DFT results

1. Sc6Sn2SiTe3 (C2/m): rev-vdW-DF2 mean density of states in a window of roughly ±0.4 eV centred on E_F 0.325 states/eV per atom
2. RbInSe (No. 63), -1% uniaxial strain along [010]: MACE-MPA-0 (machine-learned potential) lowest zone-center optical phonon frequency (negative if imaginary) 32.20 cm⁻¹
3. NaFePb₂O₆ (No. 146): GGA-PBEsol (remark: doubtful) average volume per atom 12.5 Å3/atom
4. PdCo₂InSb (No. 156): GGA-PBEsol C33 252.7 GPa, C44 55.97 GPa, Poisson's ratio from the Hill-averaged bulk and shear moduli 0.327, longitudinal wave speed c_L in a polycrystal 4.830 km/s, S-wave velocity of the polycrystalline material 2.447 km/s, Debye temperature from elastic constants 324.9 K
5. FrRbK2OBr2 (I4mm): GGA-PBEsol VRH shear modulus G 6.51 GPa, Hill-averaged Young's modulus 16.99 GPa, C11 33.95 GPa, C12 9.50 GPa, C13 5.92 GPa
6. Mg2BiAsO6 (Cmcm): r²SCAN average volume per atom 13.1 Å3/atom
7. cubic AlP, +1.2% uniaxial strain along [111]: GGA-PBEsol (remark: without LO-TO splitting) top zone-centre optical mode 432 cm⁻¹ [experimental value: unstrained AlP (F-43m): zone-centre TO phonon 54.6 meV (300 K)]
8. NaTaO₃ (No. 148): r²SCAN (remark: without LO-TO splitting) top zone-centre optical mode 797 cm⁻¹
9. ordered ScTe₀.₅S₀.₅ (No. 160), -1% biaxial strain in the (11-20) plane: BEEF-vdW (remark: doubtful: the average over energy may be far from the value at the Fermi level itself, and can even change the other way) mean density of states in a window of roughly ±0.2 eV centred on E_F 0.242 states/eV per atom
10. WMo3C4 (Pmm2): MACE-MPA-0 (machine-learned potential) (remark: without LO-TO splitting) top zone-centre optical mode 587 cm⁻¹
11. HfNb2Mo (Immm): GGA-PBEsol bulk modulus B_0 175 GPa
12. AlB₂P₂Sb (No. 156), on the lattice of GaB2P2Sb: HSE (remark: without LO-TO splitting) top zone-centre optical mode 731 cm⁻¹
13. LuFCl₂ (No. 15), at 16 GPa: HSE06+BSE BSE refractive index at 589 nm 2.075
14. HfIrCu (No. 63), -2.25% biaxial strain in the (010) plane, other dimensions held: HSE mean density of states in a window of roughly ±0.2 eV centred on E_F 0.441 states/eV per atom, energy relative to the unstrained structure 23.55 meV atom⁻¹, direction-averaged in-plane stress σ_ip (positive for tension) -11.06 GPa
15. ordered PbGe₀.₂₅Sn₀.₇₅ (No. 3): r²SCAN average volume per atom 36.9 Å3/atom
16. Mg₂Cd₄S₃Se₃ (No. 8), on the lattice of Mg2Pb4S3Se3: MACE-MPA-0 (machine-learned potential) (remark: without LO-TO splitting) top zone-centre optical mode 289 cm⁻¹
17. ordered Ga₀.₅Al₀.₅P (No. 12), at 2 GPa: r2SCAN+D3(BJ) lowest zone-center optical phonon frequency (negative if imaginary) 76.01 cm⁻¹
18. AgAlSe₂ (No. 115): r²SCAN average volume per atom 24.5 Å3/atom [experimental value: AgAlSe2 (I-42d): volume 23.83 Å³/atom (diffraction)]
19. CrB-type YSi (No. 63), -4.5% uniaxial strain along [010]: WC mean density of states in a window of roughly ±0.2 eV centred on E_F 0.520 states/eV per atom, avg. Fermi velocity v_F 4.402 10⁵ m/s, energy relative to the unstrained structure 30.71 meV atom⁻¹, tension-positive uniaxial stress -10.52 GPa
20. YInO3 (Cm): r²SCAN static dielectric constant ε_0 19.8 [experimental value: YInO3 (hexagonal, P63cm): static permittivity 10 (298 K, impedance analysis)]
21. AuSbO₄ (No. 82): r²SCAN (remark: doubtful: two programs disagree under PBEsol) formation energy -0.72 eV atom⁻¹
22. Sr2InTaO6 (Fm-3m): r²SCAN formation energy -2.94 eV atom⁻¹
23. HfMo₂VC₄ (No. 139): GGA-PBEsol C33 699.9 GPa, C44 149.5 GPa, Poisson's ratio from the Hill-averaged bulk and shear moduli 0.249, longitudinal wave speed c_L in a polycrystal 7.790 km/s, S-wave velocity of the polycrystalline material 4.506 km/s, Debye temperature from elastic constants 684.7 K
24. MgInAlO₄ (No. 160), +1% uniaxial strain along [0001]: GGA-PBEsol average volume per atom 11.2 Å3/atom